Calculated properties

LaSn3 in Cmcm by DFT (LDA) → elastic shear modulus 36 GPa, tensile modulus 90 GPa; vs lab value: LaSn3 (Pm-3m): Young's modulus = 64 GPa (nanoindentation)